DFT results

- monoclinic Hf3Mo4N7 (space group C2/m): r2SCAN meta-GGA volume 10.9 A^3/atom
- monoclinic C8H20AsLiO4 (space group C2/c), 12 GPa: SevenNet-l3i5+D3(BJ) (machine-learned potential) volume 5.8 A^3/atom
- hexagonal CrV3C2N2 (space group P-6m2): DFT (PBEsol) volume 8.6 A^3/atom
- monoclinic RbLiAg2Se2 (space group C2/m): r2SCAN+D3(BJ)-ATM volume 30.2 A^3/atom
- hexagonal RbCoO2 (space group P63/mmc): r2SCAN meta-GGA volume 12.0 A^3/atom
- tetragonal USbS (space group P4/nmm): HSE06 hybrid DFT volume 24.8 A^3/atom
- rhombohedral La2Co2Sn (space group R-3m): DFT (PBEsol) volume 27.6 A^3/atom
- monoclinic Sn4PbGe3Se2Te6 (space group Pm): DFT (PBEsol) volume 28.4 A^3/atom
- tetragonal MoCo2Ti (space group I4/mmm), 10 GPa: r2SCAN meta-GGA volume 12.2 A^3/atom
- monoclinic In2Ga3P4As (space group Cm), [100] axis strained uniaxially by -2%: r2SCAN meta-GGA volume 22.5 A^3/atom
- C3S8 (space group P-1): HSE06+D3 volume 22.3 A^3/atom [experimental value: volume = 20.98 Å³/atom (diffraction)]
- Ta6W5Nb (space group Immm): HISS volume 16.9 A^3/atom
- monoclinic Sn3Si3C4Ge2 (space group Cm), (001)-plane biaxial strain: +0.8%: r2SCAN meta-GGA volume 16.7 A^3/atom
- hexagonal PtNi7 (space group P-6m2): HSE06 hybrid DFT (remark: doubtful: the cell isn't fully relaxed) volume 12.1 A^3/atom
- monoclinic Pd6Mn5Fe (space group C2/m): HSE06 hybrid DFT (remark: not the ground state) volume 15.6 A^3/atom
- VAu (space group P4/mmm): OFR2 volume 14.9 A^3/atom
- orthorhombic Y2TiFe3Ge4 (space group C222): MACE-MPA-0 (machine-learned potential) volume 16.8 A^3/atom
- Sr2HfMoO6 (space group Fm-3m): r2SCAN meta-GGA volume 13.2 A^3/atom
- tetragonal LaScO (space group P4/nmm): MACE-MPA-0 (machine-learned potential) volume 25.7 A^3/atom
- Sb4TeSe3Br4 (space group P3m1): PET-OMAD-S+D3(BJ) (machine-learned potential) volume 28.2 A^3/atom
- monoclinic Ag4Au4Al (space group Cm): HSE06 hybrid DFT volume 17.3 A^3/atom
- tetragonal SrAg6Si2 (space group P4/mmm): DFT (PBEsol) volume 18.3 A^3/atom
- trigonal RbMgBiCl6 (space group P312), 3 GPa: DFT (PBEsol) volume 27.1 A^3/atom
- D1a TiCu4, (001)-plane biaxial strain: +1.5%: EAM (force field) volume 13.0 A^3/atom
- trigonal Fe9Al2Ge (space group P-3m1): PET-OMat-S (machine-learned potential) volume 12.2 A^3/atom
- triclinic CaBeP2Te3Se3 (space group P1): rev-vdW-DF2 volume 28.2 A^3/atom
- Mg3ZnSe3Te (space group Pm): DFT (PBEsol) volume 26.8 A^3/atom
- tetragonal LiAlO2 (space group I-42d): r2SCAN meta-GGA volume 10.0 A^3/atom [experimental value: LiAlO2 (P41212): volume = 10.52 Å³/atom (diffraction)]
- monoclinic C18H8N4O2 (space group C2/m), [100] axis strained uniaxially by +1%: rVV10 volume 9.6 A^3/atom [experimental value: unstrained C18H8N4O2 (C2/m): volume = 10.04 Å³/atom (296 K, diffraction)]
- hexagonal Hf4AuC2As (space group P-6m2): PET-OMat-S (machine-learned potential) volume 16.2 A^3/atom
- trigonal SnGe2STe2 (space group P-3m1), 3 GPa: MS2 volume 23.8 A^3/atom
- cubic Ca3GeO5 (space group P-43m), (001)-plane biaxial strain: -0.5%: SevenNet-l3i5+D3(BJ) (machine-learned potential) volume 14.3 A^3/atom